Experiment gives CO (P213) at ambient pressure a highest zone-centre phonon of 2139 cm⁻¹ (Raman scattering). According to PET-OMat-S+D3(BJ) (machine-learned potential), α-carbon monoxide (at 1.5 GPa) (remark: without LO-TO splitting) has a highest-frequency Γ mode without LO–TO splitting of 2143 cm^-1.
According to PET-OMAD-S (machine-learned potential), Zr₃Ga (space group P6₃/mmc) (remark: without LO-TO splitting) has a highest-frequency Γ mode without LO–TO splitting of 215 cm^-1.